Calculated properties

## AsSeBr (space group No. 11)
HSE06+D3(BJ) results
theoretical E_g^dir: 1.589 eV
hole conductivity effective mass (directional harmonic mean): 1.042 m₀
Hill-averaged shear modulus G_H: 12.64 GPa
VRH Young's modulus: 32.64 GPa
isotropic Poisson ratio (VRH): 0.291

## CsAcSe2 (space group No. 194), -0.8% biaxial strain in the (11-20) plane
optB86b-vdW results
theoretical E_g^dir: 2.475 eV

## ZnBe4SSe4 (space group No. 119)
HSE06 results
theoretical E_g^dir: 3.383 eV

## CsKBr2 (space group No. 166), at 1 GPa
HSE06 results
theoretical E_g^dir: 5.576 eV

## GaAlN2 (space group No. 123), -1.5% uniaxial strain along [100]
SCAN0 results
theoretical E_g^dir: 4.827 eV

## AgCuMgSnTe4 (space group No. 82), -2% uniaxial strain along [001]
HSE06 results
theoretical E_g^dir: 0.910 eV
total energy per atom referenced to zero strain: 1.121 meV/atom
uniaxial stress (tension positive): -0.550 GPa

## SnSiO4 (space group Cmmm)
GW (G0W0@HSE06) results
theoretical E_g^dir: 5.120 eV

## O (space group No. 63), at 6 GPa
r2SCAN+D3(BJ) results
theoretical E_g^dir: 1.039 eV

## WAlO4 (space group No. 12)
PBEsol results
theoretical E_g^dir: 1.127 eV

## Sr2AuO2I (space group No. 166)
r2SCAN50 results
theoretical E_g^dir: 6.649 eV

## ZnY4Se7 (space group No. 8)
GW (G0W0@PBEsol) results
theoretical E_g^dir: 1.864 eV

## SiC (space group No. 25)
HSE06 results
theoretical E_g^dir: 1.343 eV
expt.: SiC (3C, F-43m): smallest direct gap = 6.0 eV (298 K)

## MgInGaO4 (space group No. 160), -1% biaxial strain in the (0001) plane
HSE06 results
theoretical E_g^dir: 3.961 eV

## Al2BSb3 (space group No. 119)
r²SCAN results
theoretical E_g^dir: 0.309 eV

## Au2Al2STeSe2 (space group No. 5)
vdW-DF-cx results
theoretical E_g^dir: 1.181 eV

## 2H-WSe2 (space group P63/mmc), at 4.5 GPa
LDA+SOC results
theoretical E_g^dir: 1.321 eV
expt.: WSe2 (2H, P63/mmc) at ambient pressure: smallest direct gap = 1.73 eV

## Al2B3N5 (space group No. 44), at 3 GPa
HSE06 results
theoretical E_g^dir: 4.616 eV

## ZrO2 (space group Pca21), +3.6% shear strain between [001] and [010]
HSE06 results
theoretical E_g^dir: 5.621 eV
expt.: unstrained ZrO2 (monoclinic, P21/c): smallest direct gap = 5.3 eV (electron energy loss spectroscopy)

## AgLiCdO2 (space group No. 12)
HSE06 results
theoretical E_g^dir: 1.132 eV

## W3MoS3Se5 (space group No. 156), +1% biaxial strain in the (0001) plane
HISS results
theoretical E_g^dir: 1.128 eV

## GeTe2 (space group P41212)
PBEsol0 results
theoretical E_g^dir: 2.268 eV

## CsK2Br3 (space group No. 164)
rSCAN results
theoretical E_g^dir: 4.729 eV

## YZn2SbO6 (space group R3)
HSE06 results
theoretical E_g^dir: 4.275 eV

## InAl3BP5 (space group No. 160)
optB88-vdW results
theoretical E_g^dir: 0.279 eV